Computed values

Within r2SCAN meta-GGA, LuCuS2 (P3m1) is found to have a bulk elastic modulus of 84 GPa.
Na2MgPdH6 (Fm-3m, #225) was studied in r2SCAN meta-GGA, where its calculated energy gap equals 0.00 eV.
SrNiZnP2 (P4/nmm, #129) (no spin) was studied in r2SCAN meta-GGA, where its mass per unit volume equals 4.94 g/cm³, its cohesive energy equals 3.75 eV/atom and its Fermi-level density of states equals 0.37 per eV per atom.
Within HSE06 hybrid DFT, HgAsO3 (P-31m, #162) is found to have a calculated energy gap of 2.58 eV.
BaF2 (P4/nmm) was studied in HSE06 hybrid DFT, where its calculated E_g (direct) equals 8.43 eV. Experiment gives BaF2 (fluorite, Fm-3m) a smallest direct gap of 11.0 eV (single crystal, Γ15-Γ1 interband transition, above exciton peak, reflection spectra).
Within optB86b-vdW, SbBr5 (P63/mmc, #194) is found to have a formation enthalpy of -0.30 eV/atom.
Within r2SCAN+rVV10, Ba2LaInSe5 (Cmc21, #36) is found to have a mass per unit volume of 5.52 g/cm³, a decomposition energy (negative if stable) of -1 meV atom⁻¹ and a cohesive energy of 4.71 eV/atom.
DyPo2 (Cmcm, #63) was studied in r2SCAN meta-GGA, where its Dy d-state contribution to the DOS at the Fermi level equals 0.12 per eV per Dy atom.
ScCrVO7 (R3, #146) was studied in PBE+U, where its magnetic moment per atom equals 0.00 μ_B/atom.
Pb6Ge4Te5S5 (R3m, #160) was studied in DFT (PBE), where its mass per unit volume equals 6.89 g/cm³, its decomposition energy (negative if stable) equals 31 meV atom⁻¹ and its cohesive energy equals 3.34 eV/atom.
Within DD-r2SCANH with spin-orbit coupling, HfTiN2Cl2 (P2/m) is found to have an offset of the lowest direct gap above the band gap computed with DD-r²SCANH of 0.69 eV.
ReB2-type MnB2 (P63/mmc) was studied in r2SCAN meta-GGA, where its cell volume per atom equals 7.7 Å^3/atom. In experiments on MnB2 (P6/mmm), the volume is 7.92 Å³/atom (diffraction).